## LiLaMo2O8 (lithium lanthanum molybdenum oxide) in I-4, at 8 GPa
HSE06@PBE results
theoretical band gap: 5.20 eV

## NaCl-type scandium arsenide
DFT-LDA results
density of states within about 0.2 eV of the Fermi level: 0.141 states/eV per atom

## nordenskiöldine (CaB2SnO6), at 3 GPa
GGA-PBEsol results
volume: 10.8 Å³/atom
measured: CaB2SnO6 (R-3) at ambient pressure: volume 10.96 Å³/atom (diffraction)

## Al4Se3S in P3m1
PBE+D3(BJ) results
volume: 23.8 Å³/atom

## 1T-platinum(IV) sulfide in P-3m1
HSE results
theoretical band gap: 1.17 eV
measured: band gap 0.7 eV (powder, quoted from Hulliger)

## PbP (lead phosphide) in P4/mmm
optB88-vdW results
remark: doubtful
mean Fermi velocity: 10.07 10⁵ m/s

## Cs2Ni2Cl3I3 in Cm, no spin
GGA-PBEsol results
remark: doubtful: it includes the strain energy of another functional's geometry
energy relative to the ferromagnetic start: 405.2 meV per Ni atom

## InAlN2 (indium aluminum nitride) in P3m1, +1.6% biaxial strain in the (0001) plane, other dimensions held
CHGNet 0.3.0+D3(BJ) (machine-learned potential) results
lowest optical phonon at the zone centre (negative if imaginary): 123.8 cm⁻¹

## molybdenum mononitride in P63/mmc
PW91 results
density of states within about 0.2 eV of the Fermi level: 0.376 states/eV per atom

## MnGeCl6 in R3
rev-vdW-DF2 results
lattice constant a: 6.163 Å
lattice constant c: 17.19 Å
density: 2.999 g/cm³
mean distance to the nearest neighbour: 2.353 Å

## KAgF3 in I4/mcm
GGA-PBE results
volume: 16.9 Å³/atom
measured: KAgF3 (Cmmm): volume 16.10 Å³/atom (diffraction)

## AuCuSnBi intermetallic in P3m1
SevenNet-l3i5 (machine-learned potential) results
formation energy: -0.06 eV/atom